formula & space group & expt. & method & remark & result \\
\hline
Lu$_2$Ir$_2$Te & R$\bar{3}$m, no. 166 & - & DFT-r2SCAN & - & formation energy -1.08 eV per atom \\
Sb2Te3 & P-3m1 & - & r2SCAN with spin-orbit coupling & - & inversion energy by r2SCAN (negative if inverted) 0.08 eV \\
sulphotsumoite (Bi$_3$Te$_2$S) & - & - & r2SCAN+rVV10 & - & volume 32.3 Å³ per atom \\
CaVO$_3$Cl & Pnma, no. 62 & - & DFT-HSE06 & - & theoretical band gap 4.16 eV \\
AgSnF$_7$ & Cm, no. 8 & - & DFT-r2SCAN & - & formation energy -1.87 eV per atom \\
LiReCo3P12 & R-3 & - & DFT-r2SCAN & - & formation energy -0.44 eV per atom \\
MoPt2-type VPt$_2$ & Immm, no. 71 & - & phonons alone in PBEsol, at 300 K & - & mean free path of electrons at 300 K 7.5 nm \\
RbGeI3 & Pna21 & RbGeI3 (Pm-3m): volume = 43.07 Å³/atom (diffraction) & r2SCAN+rVV10 & - & volume 40.6 Å³ per atom \\
PdSeO$_3$ (palladium selenite) & P2$_1$/m, no. 11 & - & r2SCAN+rVV10 & - & magnetic moment 0.00 μB per atom \\
Ba$_2$MnZn$_2$As$_2$O$_2$ & I4/mmm, no. 139 & - & DFT-r2SCAN & - & volume 19.3 Å³ per atom \\
Ba$_2$ZnMoO$_6$ & Fm$\bar{3}$m, no. 225 & highest zone-centre phonon = 785 cm⁻¹ (powder, Raman) & DFT-r2SCAN & without LO-TO splitting & highest zone-center phonon 779 cm⁻¹ \\
Sr$_8$H$_8$I$_5$Br$_3$ & Pm, no. 6 & - & DFT-HSE06 & - & theoretical least direct gap 4.26 eV \\
Ba$_2$Cu$_2$HfSe$_5$ & C2/m, no. 12 & - & r2SCAN+rVV10 & without LO-TO splitting & highest zone-center phonon 216 cm⁻¹ \\
Lu$_3$B$_2$N$_4$ & Immm, no. 71 & - & DFT-r2SCAN & - & width of the hyperbolic range of photon energy 0.70 eV; chroma C* 11; lightness L* 49; redness a* -1; yellowness b* -11; least plasma energy over polarisations 1.83 eV \\
Mg$_2$Pd$_5$Ga$_3$ & R$\bar{3}$m, no. 166 & - & DFT-PBEsol & - & formation energy -0.70 eV per atom \\
VSeS$_3$ & P$\bar{1}$, no. 2 & - & r2SCAN+rVV10 & - & density 3.53 g/cm³; energy above competing phases 26 meV/atom; cohesive energy 4.00 eV/atom \\